First-principles data

Q: What does r²SCAN give for Li6Al2Si (space group P-3m1)?
A: The magnetic moment is 0.00 Bohr magnetons per atom.

Task: estimate the HSE06 result for Mn3Ca2O8 (space group R-3m, No. 166) (remark: the magnetic order is undecided).
Answer: largest atom-resolved magnetic moment 2.65 μ_B, saturation magnetization 0.70 T and magnetic energy difference ΔE = E_other − E_FM (lowest-energy other order) 0.0 meV per magnetic atom
Experimentally, Mn3Ca2O8 (C2/m) has an ordered moment of 2 μB (for Mn, 4 K, neutron powder diffraction).

Task: estimate the r2SCAN+U result for the Ti5Pb5O14 (10-2) surface (space group P1, No. 1) (remark: may be polar).
Answer: surface formation energy 0.82 J m-2

Q: What does r2SCAN+rVV10 give for Ga3OCl5 (space group P21/c, No. 14)?
A: The formation energy per atom is -1.39 eV atom⁻¹.

Task: estimate the r2SCAN+rVV10 result for CsScP2Se6 (space group Cm).
Answer: computed energy band gap 1.53 eV

Task: estimate the r2SCANh result for Sn2HgAs2 (space group Pnnm, No. 58).
Answer: computed minimum vertical gap between the valence and conduction bands 0.90 eV, mass per unit volume 6.92 g/cm3 and E_hull (compound itself excluded from the hull) 13 meV/atom

Q: What does r²SCAN give for chalcopyrite ZnSiSb2 (temperature: 300)?
A: The highest principal lattice thermal conductivity (LTC) at 300 K from an r2SCAN phonon BTE calculation is 20.92 W/(m·K), the κ_L (avg., isotopically pure, 300 K, r2SCAN-BTE) is 21.09 W/(m·K), the r2SCAN BTE 4ph share of heat-carrying phonon scattering at T = 300 K is 13.6 %, the phonon mean free path at which the normalized cumulative κ_L reaches 0.5 (BTE with r2SCAN, T = 300 K) is 412.7 nm, the BTE-calculated LTC along the a axis at 300 K using r2SCAN is 20.92 W/(m·K) and the b-axis lattice thermal conductivity at 300 K from the Boltzmann transport equation with r2SCAN is 20.92 W/(m·K).

Task: estimate the r²SCAN result for AlRh4Sc3 (space group P4/nmm, No. 129).
Answer: computed energy band gap 0.00 eV

Q: What does r2SCAN+rVV10 give for the CdAs4 (110) surface (space group P41212, No. 92)?
A: The surface formation energy is 0.69 J m-2.

Task: estimate the r2SCAN+rVV10 result for CdSn2I6 (space group C2/m).
Answer: computed energy band gap 2.03 eV

Task: estimate the r2SCAN+rVV10 result for wurtzite BeTe (space group P63mc).
Answer: computed minimum vertical gap between the valence and conduction bands 3.18 eV
Measurements on BeTe (zinc blende, F-43m) find a smallest direct gap of 4.1 eV (300 K, optical reflection).

Q: What does r²SCAN give for ZnMg2N2 (space group Ibca, No. 73)?
A: The modulus of rigidity is 80 GPa and the Young's modulus is 200 GPa.